Computed values

At the DFT-PBEsol level, Zr$_3$SiGe$_2$N$_8$ (C2, No. 5) shows a directional harmonic mean hole mass ⟨1/m$_h$*⟩⁻¹ of 0.823 m₀.
According to PET-OMat-S (machine-learned potential), Si$_{N}$ in zincblende AlN (1/27 substitution) has a substitution energy E$_{sub}$ of 8.6 eV.
At the LAK level, a freestanding sheet of ZrSSe (P3m1, No. 156) (4L) shows an electron affinity χ of 5.2 eV.
According to DFT-PBE, the (100) surface plane of intermetallic Co$_3$Pd (Imm2, No. 44) (d$_{slab}$ = 7.7 Å) (remark: doubtful: it includes the strain energy of another functional's geometry) has a surface formation energy of 2.0 J/m2.
According to DFT (LDA), a (110)-cut slab of MgO (magnesium oxide) (≈7 Å thick, Mg → Ni substitution at the outermost Mg sites) has a calculated band gap of 0.0 eV.
At the r²SCAN+D3(BJ) level, Nb$_{W}$ (next to 3 S and 3 Te) in W$_2$S$_2$SeTe (P3m1, No. 156) (1/8 substitution) shows a substitution energy E$_{sub}$ of -1.1 eV.
According to AM05, ZnCdSn$_2$O$_6$ (zinc cadmium tin oxide) (R3, No. 146) has a directional harmonic mean hole mass ⟨1/m$_h$*⟩⁻¹ of 2.429 m₀, a Voigt–Reuss–Hill shear modulus of 44.86 GPa, a Hill-averaged Young's modulus of 121.5 GPa, a maximum phonon frequency at Γ (simulation cell) of 594.0 cm-1, a ΔH$_{mix}$ relative to CdSnO$_3$ (R$\bar{3}$) and ZnSnO$_3$ (R$\bar{3}$) of 8.257 meV per atom and a VRH Poisson's ratio of 0.354.
At the r²SCAN+D3(BJ)-ATM level, V$_{O}^{×}$ in Ca$_3$GeO (Imma, No. 74) (30-atom simulation cell) shows a calculated maximum gap around the Fermi energy of 0.519 eV and a calculated HOMO-LUMO energy gap ΔE$_{HL}$ of 0.519 eV. In the lab, undoped Ca3GeO (Imma) shows a band gap of 0.8 eV (powder, diffuse reflectance).
At the LAK level, CeLaH$_4$ (cerium lanthanum hydride) (R$\bar{3}$m, No. 166) shows a max. atomic spin moment m$_s$ of 0.975 μ_B.
At the DFT-PBEsol level, the (11$\bar{2}$0) surface plane of Li$_2$HCl (R$\bar{3}$m, No. 166) (d$_{slab}$ = 8.3 Å) shows a slab thickness d between the centres of the outermost atoms of 7.170 Å and a shortest interatomic distance d$_{min}$ of 1.922 Å.
At the PW91 level, the (010) surface plane of TiNbGe$_2$ (titanium niobium germanide) (Cmmm, No. 65) (d$_{slab}$ = 7.0 Å) shows an electron work function of 4.0 eV.
At the DFT-PBEsol level, In$_{Mg}^{×}$ in Mg$_2$In$_3$AlO$_8$ (magnesium indium aluminum oxide) (R$\bar{3}$m, No. 166) (supercell size: 28 atoms, reference: pure elements) shows a formation energy E$_f$ of 3.5 eV.
According to DFT-PBE, Sb2Y3Al3N8 (Pm) has a directional harmonic mean hole mass ⟨1/m$_h$*⟩⁻¹ of 1.144 m₀.
At the DFT-PBEsol level, the (100) surface plane of intermetallic Zr$_2$Co$_2$In (P4/mbm, No. 127) (d$_{slab}$ = 7.1 Å) shows a DOS near E$_F$ (about ±0.2 eV) of 0.783 states/eV per atom.
At the DFT-PBE level, the (100) surface plane of ThCr2Si2-type LaPd$_2$As$_2$ (d$_{slab}$ = 6.5 Å) shows a surface formation energy of 1.0 J/m2.
At the MACE-MPA-0 (machine-learned potential) level, the (110) surface of Mo (Im-3m) (15.5 Å film) shows a surface formation energy of 2.8 J/m2. Experimentally, Mo (bcc, Im-3m) has a mean surface energy of 2.2 J/m².